Computed values

gold (Au)
functional: r2SCAN+SOC
V/N: 17 Å^3/atom
experiment: volume 16.96 Å³/atom (diffraction)